First-principles data

Formula & Space group & System & experiment & Method & Cell volume per atom [Å³/atom] \\
\hline
In$_{2}$Y$_{6}$Ga$_{3}$Si & I4mm & - & - & TM & 23 \\
CdSe & R3m & - & CdSe (P63mc): volume 28.05 Å³/atom (diffraction) & PET-MAD-S 1.6 (machine-learned potential) & 29 \\
t-lanthanum vanadate & - & - & LaVO4 (P21/c): volume 13.91 Å³/atom (diffraction) & SCAN+rVV10 & 15 \\
AgGa$_{3}$As$_{2}$Se$_{2}$ & P$\bar{4}$m2 & +1.2% (110) biaxial strain & - & PET-MAD-S 1.6+D3(BJ) (machine-learned potential) & 24 \\
AgZnScSe$_{3}$ & Cm & - & - & MACE-MPA-0 (machine-learned potential) & 27 \\
Nb$_{2}$Ir$_{3}$Pt$_{3}$ & Fmmm & - & - & r²SCAN & 15 \\
Al5P4As & I-4m2 & - & - & PBEsol & 21 \\
Hf$_{2}$Zr$_{2}$Se$_{3}$S$_{2}$Te$_{3}$ & Pm & - & - & optPBE-vdW & 28 \\